Calculated properties

HSE06@PBE run on Cd₂SiO₄ [I4/mmm], on the lattice of Mg2SiO4 finished: calculated band gap = 3.64 eV
r2SCAN meta-GGA run on Na₆PBi [P6̄m2] finished: calculated band gap = 0.29 eV
PBE0@PBE run on KLaSn₂O₆ [P4/mmm], at 10 GPa finished: calculated band gap = 4.60 eV
AM05 run on ordered Ta₀.₅Nb₀.₅P [Pc], +3% biaxial strain in the (001) plane finished: calculated band gap = 0.00 eV
GGA-PBE run on BaCaTi2O6 [Imm2], -3% uniaxial strain along [100], other dimensions held finished: calculated band gap = 2.47 eV
DFT-LDA run on Sn4SSeTe2 [C2/m], on the lattice of Ge4SSeTe2 finished: calculated band gap = 0.00 eV
LAK run on ordered InP₀.₃₇₅As₀.₆₂₅ [P2] finished: calculated band gap = 0.90 eV
PBE+D3(BJ) run on Ga₂B₃N₄As [R3m], -1.2% biaxial strain in the (0001) plane finished: calculated band gap = 0.00 eV
B3LYP run on ordered Mg₀.₅Hg₀.₅Se₀.₅Te₀.₅ [R3m] finished: calculated band gap = 0.74 eV
HSE06 hybrid DFT run on K₅CuSe₃ [P6̄2m], +1.5% biaxial strain in the (0001) plane finished: calculated band gap = 1.58 eV
GGA-PBEsol run on ordered CdS₀.₈₇₅Se₀.₁₂₅ [P3m1] finished: calculated band gap = 0.68 eV
GGA-PBE run on ordered In₀.₅Al₀.₅Sb [Ima2] finished: calculated band gap = 0.24 eV
GGA-PBEsol run on SrCd₂As₂ [P3̄m1] finished: calculated band gap = 0.19 eV
GGA-PBE run on LaInSeTe [R3m] finished: calculated band gap = 0.88 eV
r2SCAN meta-GGA run on MgSeO₄ [Cmcm] finished: calculated band gap = 4.03 eV
mBJ run on ordered Hf₀.₂₅Zr₀.₂₅Ti₀.₅O₂ [P2], +0.5% uniaxial strain along [010] finished: calculated band gap = 4.01 eV
PBEsol+SOC run on WMoTiSi₃ [Amm2] finished: calculated band gap = 0.00 eV
GLLB-SC run on InScO₃ [R3c], at 15 GPa finished: calculated band gap = 5.74 eV
HSEsol run on ordered AlAs₀.₈₇₅Sb₀.₁₂₅ [Pm] finished: calculated band gap = 1.90 eV
GFN1-xTB (tight binding) run on WMoS2Se2 [P-6m2], +0.5% uniaxial strain along [1-100] (remark: doubtful: it relaxed to a cell whose proportions differ from the given one's by over 8%) finished: calculated band gap = 0.50 eV; vs observed: WMoS2Se2 (alloy, P63/mmc): optical gap 1.74 eV (nanostructure, UV-Vis absorbance)
GW (G0W0@PBEsol) run on zinc-blende ZnS finished: calculated band gap = 3.33 eV; vs observed: band gap 3.8 eV (cubic, single crystal)
optB88-vdW run on ZnSiO3 [Pmn21] finished: calculated band gap = 2.62 eV
GGA-PBEsol run on rhombohedral YOF finished: calculated band gap = 4.98 eV; vs observed: band gap 7.2 eV (powder)
DFT-LDA run on ZrSnAs₂I₂ [P2/m], +1% biaxial strain in the (100) plane finished: calculated band gap = 0.00 eV